Calculated properties

With GGA-PBE, we obtain for cubic Ti2SrBaO6 (space group Fm-3m, #225) ([001]–[110] shear strain: +3.38%) a ⟨dNN⟩ of 2.153 Å, a shortest O–neighbor distance in the first coordination shell of 1.994 Å and a distance from O to its farthest first-shell neighbor of 1.995 Å.
Calculations on rhombohedral Ti2Si3C5 (space group R3m, #160) (under biaxial strain of +3% in the (0001) plane) with GGA-PBE yield a mean atomic volume of 12 Å3/atom.
Calculations on orthorhombic TiHfZr2O8 (space group Immm, #71) with GGA-PBE yield a calculated minimum direct band gap of 2.694 eV.
With AM05, we obtain for orthorhombic TaYBa2F12 (space group C222, #21) (+2% axial strain in the [010] direction) (remark: doubtful) an electron band mass of 7.39 m_e.
Calculations on rhombohedral GeSi5N8 (space group R-3m, #166) (-3% equibiaxial strain in (0001), other strain components zero) with PET-OMat-S (machine-learned potential) yield a strain-induced change in total energy of 40.43 meV atom⁻¹ and an average in-plane normal stress (+ tensile, − compressive) of -26.80 GPa.
Calculations on Li2TaNbO6 (space group Amm2) (-1.5% biaxial strain in the (100) plane) with PET-OMat-S (machine-learned potential) yield a mean atomic volume of 14 Å3/atom.
Calculations on monoclinic FeRuTe2Se2 (space group P2/m, #10) (under biaxial strain of +1% in the (100) plane) with HSE (remark: doubtful) yield a calculated minimum direct band gap of 0.998 eV.
Calculations on Pd with GGA-PBEsol yield a mean atomic volume of 15 Å3/atom. As measured, it has a volume of 14.71 Å³/atom (diffraction).
With LDA, we obtain for orthorhombic Ni3CoSi2 (space group Pmc21, #26) an E_f of -0.6 eV per atom.
Calculations on orthorhombic NiPdCoFe (space group Pmmm, #47) with r²SCAN yield an average DOS within approximately ±0.2 eV of the Fermi level of 0.451 states/eV per atom, a spin polarisation near the Fermi level of -39.96 % and a largest on-site spin moment of 3.123 μ_B.
With r²SCAN, we obtain for hexagonal Ba3NBi (space group P63/mmc, #194) (remark: doubtful: it includes the strain energy of another functional's geometry) an E_f of -1.0 eV per atom.
Calculations on tetragonal Nb2SiC (space group P4/mmm, #123) (under biaxial strain of -1% in the (001) plane) with GGA-PBE yield a mean atomic volume of 14 Å3/atom.
With PBE+D3(BJ), we obtain for hexagonal AlBNP (space group P-6m2, #187) ([1-100]–[11-20] shear strain: +4.5%) a ⟨dNN⟩ of 1.814 Å, a shortest Al–neighbor distance in the first coordination shell of 1.818 Å and a distance from Al to its farthest first-shell neighbor of 1.833 Å.
Calculations on CuSn4 (space group Ccce) (+3% biaxial strain in the (010) plane, other dimensions held) with GGA-PBE yield an average in-plane normal stress (+ tensile, − compressive) of 3.028 GPa.
Calculations on SnCd2Se3 (space group I4/mmm) with GGA-PBE yield an E_f of -0.5 eV per atom.
With GGA-PBEsol, we obtain for rhombohedral Mg2STe (space group R3m, #160) a mean atomic volume of 28 Å3/atom.
With GGA-PBEsol, we obtain for CsCl-type AgSc a mean atomic volume of 19 Å3/atom. In the lab, it shows a volume of 19.86 Å³/atom (diffraction).
With WC, we obtain for trigonal MoTi2CN2 (space group P-3m1, #164) (+2.4% axial strain in the [1-100] direction) an average DOS within approximately ±0.4 eV of the Fermi level of 0.414 states/eV per atom.
Calculations on orthorhombic MnZr3O8 (space group Fmm2, #42) with PBE+U yield an a-axis lattice constant of 6.796 Å, a cell parameter along the b axis of 7.544 Å and a unit-cell parameter c of 10.45 Å.
Calculations on Hf2ZrTiO8 (space group Pmm2) (at 10 GPa) with GGA-PBE (remark: doubtful: the differences between the cells may be largely numerical noise or rounding) yield an electron band mass of 1.28 m_e.
Calculations on rhombohedral In3BiO6 (space group R3, #146) with GGA-PBE yield a hole effective mass (harmonic mean over directions) of 2.324 m_e.
Calculations on YMn4Pd3O12 (space group Im-3) with r²SCAN yield a net magnetization of 0.7 μ_B/atom.
With GGA-PBEsol, we obtain for a nanosheet of MoW2S4Se2 (+1% equibiaxial in-plane strain) a calculated electronic band gap of 1.7 eV.
Calculations on orthorhombic Re2Se3Te (space group Pmn21, #31) with PBE+D3(BJ) yield an average DOS within approximately ±0.4 eV of the Fermi level of 0.752 states/eV per atom.